Computed values

PET-OMAD-S (machine-learned potential) run on LuCuO2 (space group P6_3/mmc) finished: elastic constant C44 = 15.79 GPa, Poisson's ratio (Hill average) = 0.337
GGA-PBEsol run on Hf2RhAu3 (space group P4mm), uniaxially strained by +1% along [110], zero transverse strain (remark: without LO-TO splitting) finished: highest zone-center phonon frequency = 168 cm-1
GGA-PBEsol run on NbTaV (space group Imma), +4.5% shear deformation between [100] and [001] finished: lowest optical phonon at the zone centre (negative if imaginary) = 89.58 cm⁻¹
GGA-PBEsol run on Mg2ZrN2 (space group P-3m1) finished: elastic constant C33 = 208.5 GPa, elastic constant C44 = 19.98 GPa, Drude plasma energy (mean over directions) = 3.976 eV, Drude plasma energy (in the basal plane) = 4.628 eV, Drude plasma energy (along c) = 2.140 eV, resistivity times mean free path, ρλ (mean over directions) = 19.37 10⁻¹⁶ Ω m²
r2SCAN+SOC run on In2ZrF6 (space group C2/m), +1% uniaxial deformation along [100] finished: energy relative to the unstrained cell = 0.222 meV/atom, uniaxial stress, positive in tension = 0.376 GPa
HSE run on Ba2O (space group P4/nmm) finished: volume = 41.8 Å³/atom
rVV10 run on carbon dioxide (CO2) (space group R-3m), under 6 GPa pressure finished: volume = 10.9 Å³/atom; vs observed: CO2 (Pa-3) at ambient pressure: volume 14.82 Å³/atom (150 K, diffraction)
WC run on La5ScIn2N2 (space group I4/mmm) finished: density of states within about 0.2 eV of the Fermi level = 0.576 states/eV per atom
TM run on TiCo4Au (space group F-43m) (remark: doubtful) finished: density of states within about 0.4 eV of the Fermi level = 1.133 states/eV per atom, spin polarisation near the Fermi level = -59.09 %, largest spin moment on one atom = 1.542 μB
EV93 run on Li2SiS3 (space group Imm2) finished: calculated band gap = 1.96 eV
TASK run on ordered Zn0.5Cd0.5SnO3 (space group R3) finished: mean electron effective mass = 0.24 m_e
HSE run on ordered Ga0.5Al0.5Sb (space group P3m1), +1% uniaxial deformation along [0001] finished: volume = 29.3 Å³/atom